First-principles data

Calculations on AuCu3O2 [R-3m] with GGA-PBE yield a volume per atom of 14.6 Å³ per atom.

Calculations on rock-salt SrTe [Fm-3m] (+2% uniaxial strain along [111], other dimensions held) with GGA-PBE yield a static dielectric constant κ of 12.3.

Calculations on monoclinic Hf<sub>2</sub>ZrSe<sub>3</sub>Te<sub>3</sub> [Cm] (uniaxial strain ∥ [010]: -1%) with PBE+D3(BJ) yield a volume per atom of 26.6 Å³ per atom.

Calculations on tetragonal HfNbO₄ [P4̄m2, no. 115] (uniaxial [110] strain of -3.6%) with SevenNet-l3i5 (machine-learned potential) yield an E(ε) − E(0) of 13.47 meV/atom and a uniaxial normal stress (compression negative) of -10.27 GPa.

Calculations on cubic MnTe<sub>2</sub> [Pa-3] with GGA-PBEsol yield a magnetic moment per atom of 0.36 μB/atom.

With PBEsol+U, we obtain for a 2D form of CrGaS<sub>2</sub>I<sub>2</sub> a theoretical energy band gap of 0.48 eV.

With AM05, we obtain for orthorhombic TaWN<sub>2</sub> [Pmm2] (+3% biaxial (010) strain at constant perpendicular cell length) a N(E) within ~0.2 eV of E<sub>F</sub> of 0.443 states/eV per atom and an average Fermi velocity of 4.680 10⁵ m/s.

With PBEsol+D3, we obtain for CaCd2As2 [P-3m1] (-1.5% biaxial strain in the (0001) plane) (remark: without LO-TO splitting) a top zone-centre optical mode of 203 1/cm.

Calculations on Ge4SSe3 [Pm] (-1.5% uniaxial strain along [010]) with HSE06@PBE (remark: doubtful: the step to a band edge, which was taken from another method's bands, may not hold here) yield a theoretical direct gap E<sub>g</sub>,dir of 1.445 eV.

Calculations on hexagonal Gd<sub>2</sub>O<sub>3</sub> [P-3m1] (+2% biaxial (0001) strain at constant perpendicular cell length) with PET-OMat-S (machine-learned potential) yield an E(ε) − E(0) of 12.26 meV/atom and a half-trace of the in-plane stress tensor (compression negative) of 6.425 GPa.

Calculations on trigonal CdHgZnTe<sub>3</sub> [P3m1] ((0001) in-plane biaxial strain of -3.6%) with PET-MAD-S 1.6 (machine-learned potential) (remark: without LO-TO splitting) yield a top zone-centre optical mode of 186 1/cm.

Calculations on monoclinic LuYNi<sub>4</sub>Si<sub>4</sub> [C2/m] ((001) in-plane biaxial strain of +1.5%) with SevenNet-l3i5 (machine-learned potential) yield an E(ε) − E(0) of 4.855 meV/atom and a half-trace of the in-plane stress tensor (compression negative) of 3.444 GPa.

Calculations on orthorhombic PbGe<sub>9</sub> [Imm2] with PET-OMat-S (machine-learned potential) yield a bulk modulus B<sub>0</sub> of 51 GPa.

Calculations on trigonal HfMoSe₃Te [P3m1, no. 156] ([112̄0]–[0001] shear strain: +1.12%) with optB88-vdW yield a N(E) within ~0.2 eV of E<sub>F</sub> of 0.308 states/eV per atom, an E(ε) − E(0) of 0.046 meV/atom and a shearing stress (τ) of 0.076 GPa.

Calculations on hexagonal Ge<sub>3</sub>Si<sub>3</sub>N<sub>8</sub> [P-6] ((0001) in-plane biaxial strain of +1.6%) with GGA-PBEsol yield an electron effective mass m* of 0.36 m_e.

Calculations on trigonal Ga<sub>2</sub>AlP<sub>2</sub>N [P3m1] (-1.5% biaxial (11-20) strain at constant perpendicular cell length) with GGA-PBEsol yield an E(ε) − E(0) of 6.133 meV/atom and a half-trace of the in-plane stress tensor (compression negative) of -3.909 GPa.

Calculations on tetragonal YCd<sub>4</sub>BiO<sub>4</sub> [P4/mmm] with PET-OMat-S (machine-learned potential) yield an elastic stiffness c44 of 27.75 GPa.

Calculations on tetragonal CaMgS<sub>2</sub> [P4/mmm] with GGA-PBEsol yield a directionally averaged hole effective mass (harmonic mean) of 0.443 m_e.

Measurements on CoPt (P4/mmm) find an ordered moment of 1.7 μB (for Co, on a powder). With GGA-PBEsol, we obtain for L10 CoPt a N(E) within ~0.2 eV of E<sub>F</sub> of 1.108 states/eV per atom, an average Fermi velocity of 3.874 10⁵ m/s, a spin polarization near the Fermi level of -61.95 %, a largest single-site spin moment (m<sub>max</sub>) of 1.817 μ_B, a direction-averaged ω<sub>p</sub> of 7.071 eV and a Drude plasma frequency for light polarized in the basal plane of 7.289 eV.

In experiments on RuS2 (Pa-3), the formation enthalpy is -47 kcal/mol (298 K). Calculations on hexagonal RuS<sub>2</sub> [P6<sub>3</sub>/mmc] with DFT-LDA yield a formation energy from the elements of -0.31 eV per atom.

Calculations on NaCl-type NdO with GGA-PBEsol yield a magnetic moment per atom of 1.82 μB/atom.

Measurements on LiCl (P63mc) find a = 3.852, c = 6.118 Å (film, 223 K, powder X-ray diffraction). Measurements on LiCl (rock-salt, Fm-3m) find a density of 2.068 g/cm³ (298 K). Calculations on wurtzite LiCl with r2SCAN meta-GGA yield a theoretical density of 1.737 g/cm³, an avg. NN distance r<sub>NN</sub> of 2.359 Å, a lattice parameter a of 3.886 Å, a lattice parameter c of 6.197 Å and a shortest Li–X distance (X any atom) of 2.359 Å.

Calculations on tetragonal AgTe<sub>2</sub>Se [I4/mmm] (uniaxial strain ∥ [001]: -4.5%) with DFT-LDA yield an average Fermi velocity of 7.453 10⁵ m/s and a uniaxial normal stress (compression negative) of -5.269 GPa.

With SevenNet-0 (machine-learned potential), we obtain for Ba2AlNbO6 [Fm-3m] a bulk modulus B<sub>0</sub> of 153 GPa.